DFT results

r2SCAN gives GeNTi₆ (space group R-3m) a K_0 of 148 GPa.

r²SCAN+U gives AlVO4 (space group P-1) a K_0 of 122 GPa.

r2SCAN gives lanthanum nickel carbide (space group Amm2) a K_0 of 141 GPa.

r²SCAN+U predicts that CrLi₃O₆V₂ (space group C2/m) has a K_0 of 132 GPa.

r2SCAN gives Ag2CdSnTe2Se2 (space group P1) a K_0 of 44 GPa.

r²SCAN+U gives CaMg₃₀O₃₂Ti (space group P4/mmm) a K_0 of 164 GPa.

r²SCAN+rVV10 gives barium cerate (space group Pm-3m) a K_0 of 126 GPa.

r²SCAN+D4 predicts that β-molybdenum ditelluride has a K_0 of 37 GPa. Measurements on it find a bulk modulus of 24 GPa (1T' monoclinic, high-pressure XRD equation of state).